Calculated properties

compound; space group; system; experiment; method; remark; result
cubic ordered Ge2.5Si0.5N4; F-43m; -; -; PBE+D3(BJ); -; theoretical smallest direct gap 2.024 eV
chalcopyrite zinc germanium diphosphide; I-42d; -; electronic permittivity = 10.07 (chalcopyrite), refractive index = 3.09 (chalcopyrite); DFT (PBEsol); doubtful; "mean electronic relative permittivity 12.19; long-wavelength refractive index (mean over directions) 3.492"
Sr2TiSnO6; Fm-3m; +1% uniaxial strain along [110]; -; PET-OMat-S (machine-learned potential); -; "energy relative to the unstrained cell 0.913 meV/atom; uniaxial stress, positive in tension 2.225 GPa"
trigonal Sn2SbI; P3m1; -; -; PET-OMat-S (machine-learned potential); -; lowest optical phonon at the zone centre (negative if imaginary) 46.26 cm⁻¹
tetragonal LiLaAg2; P4/mmm; -; -; PET-OMAD-S (machine-learned potential); -; "shear modulus (Hill average) 15.13 GPa; Young's modulus (Hill average) 40.62 GPa; elastic constant C11 78.36 GPa; elastic constant C12 17.73 GPa; elastic constant C13 33.74 GPa; elastic constant C33 60.14 GPa"
tetragonal MnFeNi6; P4/mmm; (110)-plane biaxial strain: +1.2%; -; PW91; -; "density of states within about 0.2 eV of the Fermi level 0.793 states/eV per atom; spin polarisation near the Fermi level -37.39 %; largest spin moment on one atom 3.329 μB"
TiSiO4; Cmmm; -; -; GW (G0W0@PBE); -; theoretical band gap 2.79 eV
hexagonal BaAlSi; P-6m2; -; -; DFT (r2SCAN); -; volume 27.8 Å³/atom
rhombohedral Mn3Pd2Ni2; R3m; -; -; MACE-MPA-0 (machine-learned potential); not the ground state; lowest optical phonon at the zone centre (negative if imaginary) 54.73 cm⁻¹
rhombohedral ordered PbSe0.25Te0.75; R-3m; (0001)-plane biaxial strain: -2.4%; -; DFT-LDA; -; "energy relative to the unstrained cell 8.096 meV/atom; mean in-plane stress, positive in tension -1.688 GPa"
tetragonal Pt3Fe; P4/mmm; uniaxial [100] strain of +1.6%, laterally clamped; -; DFT-LDA; doubtful; energy relative to the unstrained cell 4.136 meV/atom
orthorhombic MnRuCo2Ni4; Pmm2; -; -; DFT (PBEsol); -; "spin polarisation near the Fermi level 6.48 %; largest spin moment on one atom 2.861 μB"
hexagonal TaW3C2; P63/mmc; (10-10)-plane biaxial strain: -1.5%; -; DFT (PBEsol); -; volume 12.6 Å³/atom
hexagonal ZnC12; P6/mmm; cell parameters taken from LiC12; -; DFT-LDA; -; theoretical band gap 0.00 eV
MnFePd3Ni3; Pmmm; +1.6% uniaxial strain along [010]; -; DFT (PBEsol); -; magnetic moment 1.22 μB/atom
rhombohedral moly disulfide; -; at 4 GPa; -; TPSS; -; theoretical band gap 0.50 eV
monoclinic ordered Sn0.25Ge0.75S; C2/m; -; -; DFT (r2SCAN); -; volume 21.2 Å³/atom
rhombohedral ordered LiTa0.5Nb0.5O3; R-3; (0001)-plane biaxial strain: +2%; -; SevenNet-l3i5 (machine-learned potential); -; volume 11.3 Å³/atom
orthorhombic ordered Ga0.5Al0.5N; Pmn21; (001)-plane biaxial strain: -0.8%; -; DFT (PBE); -; "longest distance from Ga to its first shell of neighbours 1.969 Å; strain normal to the (001) plane 0.380 %"
rhombohedral ordered Zr0.5Ti0.5Se2; R-3m; -; Zr0.5Ti0.5Se2 (P2/m): volume = 23.13 Å³/atom (diffraction); PET-MAD-S 1.6 (machine-learned potential); -; volume 21.1 Å³/atom
tetragonal SrRuNO2; P4/mmm; -; -; DFT (PBE); -; formation energy -1.20 eV/atom
orthorhombic TiTaMo2; Imm2; (100)-plane biaxial strain: +1%; -; DFT (PBEsol); -; "density of states within about 0.2 eV of the Fermi level 0.838 states/eV per atom; mean Fermi velocity 4.389 10⁵ m/s; energy relative to the unstrained cell 3.193 meV/atom; mean in-plane stress, positive in tension 3.477 GPa"
GeSe2; -; sheet, +0.8% biaxial strain in its plane; -; DFT (PBE); -; electron affinity 5.89 eV
trigonal ordered ZnS0.5Se0.5; P3m1; (0001)-plane biaxial strain: -3%; -; DFT (PBE); -; "hole mass (harmonic mean over directions) 0.324 m_e; energy relative to the unstrained cell 17.43 meV/atom; mean in-plane stress, positive in tension -4.258 GPa"